Computed values

| compound | symmetry | system | observed | theory | remark | result |
|---|---|---|---|---|---|---|
| Cd5MgTe6 | No. 146 | - | - | OFR2 | - | calculated bandgap 1.3 eV |
| W6Ge2P | No. 189 | - | - | vdW-DF-cx | doubtful: it includes the strain energy of another functional's geometry | E_form 0.1 eV per atom |
| delafossite InAgO2 | No. 166 | +2% uniaxial strain along [11-20] | unstrained InAgO2 (R-3m): volume 14.63 Å³/atom (diffraction) | r2SCAN | - | volume 15 Å^3/atom |
| Ta2VC3 | P-3m1 | - | - | HSE06 | - | calculated bandgap 0.0 eV |
| AuAgTa10 | No. 12 | - | - | r2SCAN | - | mass per unit volume 16.44 g/cc; mean NN distance 2.818 Å; a 6.807 Å; b-axis length 9.278 Å; lattice parameter c 6.973 Å; β (conventional cell) 104.1 degrees |
| CuPd2Fe | No. 123 | +1.5% uniaxial strain along [001], other dimensions held | - | PBEsol+DMFT | - | maximum PM-phase persistent d-shell moment 2.891 μ_B; maximum equal-time d-shell moment 3.012 μ_B |
| Ga2AsN | P-4m2 | - | - | PET-OMat-S (machine-learned potential) | - | volume 17 Å^3/atom |
| ordered LaSb0.5As0.5 | No. 166 | - | - | PBEsol | - | density of electronic states g(E) within roughly 0.2 eV on either side of the Fermi level 0.158 states/eV per atom; ⟨v_F⟩ 4.646 10⁵ m/s; arithmetic mean of the Voigt and Reuss shear moduli 35.58 GPa; Hill-averaged Young's modulus 89.99 GPa; C11 107.3 GPa; C12 33.79 GPa |
| AgZn2InO4 | I-42m | -3% uniaxial strain along [110] | - | PET-MAD-S 1.6 (machine-learned potential) | - | frequency of the lowest Γ-point optical mode (negative values denote imaginary frequencies) 50.20 cm-1 |
| AlMoNb | No. 74 | - | - | PBEsol | - | density of electronic states g(E) within roughly 0.2 eV on either side of the Fermi level 0.709 states/eV per atom; arithmetic mean of the Voigt and Reuss shear moduli 80.96 GPa; Hill-averaged Young's modulus 212.9 GPa; directionally averaged bare plasma frequency 3.583 eV; direction-averaged ρλ 14.97 10⁻¹⁶ Ω m²; polycrystalline Poisson's ratio ν (Hill average) 0.315 |
| BaLiBO3 | No. 12 | - | - | PBEsol | doubtful: two programs disagree under PBEsol | m_h* (harmonic average over directions) 3.263 mₑ |
| chalcopyrite SnCdSb2 | - | +2.4% biaxial strain in the (100) plane | - | LDA | - | volume 34 Å^3/atom |